Calculated properties

orthorhombic Li₂SiO₃ in Cmc2₁ / MS2 / computed minimum vertical gap between the valence and conduction bands 6.05 eV
xenotime YPO₄ in I4₁/amd / LAK / computed minimum vertical gap between the valence and conduction bands 6.68 eV; vs observed: optical gap = 8.55 eV (powder, 7 K, exciton peak in VUV luminescence excitation spectrum)
tetragonal rutile SnO₂ / RPBE / computed minimum vertical gap between the valence and conduction bands 0.55 eV; vs observed: band gap = 3.5 eV (rutile)
monoclinic Ag₇PbP₃S₁₂ in P2₁/c, using the r²SCAN-relaxed structure / HSE06 hybrid DFT (remark: it relaxed far from the starting structure) / computed minimum vertical gap between the valence and conduction bands 2.66 eV
monoclinic Na₂CdGe₂Se₆ in Cc, geometry optimized at the r²SCAN+rVV10 level / PBEsol-1/2 / computed minimum vertical gap between the valence and conduction bands 2.20 eV
tetragonal LaCuOTe in P4/nmm, using the r²SCAN-relaxed structure / PBE0 / computed minimum vertical gap between the valence and conduction bands 2.87 eV; vs observed: band gap = 2.3 eV (ZrCuSiAs type, direct)
vacancy-ordered double perovskite Rb₂SnBr₆ / HSE06 hybrid DFT / computed minimum vertical gap between the valence and conduction bands 2.56 eV
SrZrO3 in Pnma / HSE06 hybrid DFT / computed minimum vertical gap between the valence and conduction bands 5.36 eV
orthorhombic Ba₂InSbSe₅ in Cmc2₁, geometry optimized at the r²SCAN+rVV10 level / QSGW / computed minimum vertical gap between the valence and conduction bands 2.63 eV
orthorhombic NaIn(TeO₃)₂ in Pbca, using the r²SCAN-relaxed structure / B3LYP / computed minimum vertical gap between the valence and conduction bands 4.77 eV
orthorhombic SiS2 in Ibam / rev-vdW-DF2 / computed minimum vertical gap between the valence and conduction bands 2.89 eV
chalcopyrite AgGaS2 in I-42d / HSE06+D3 / computed minimum vertical gap between the valence and conduction bands 2.36 eV; vs observed: band gap = 2.55 eV (chalcopyrite)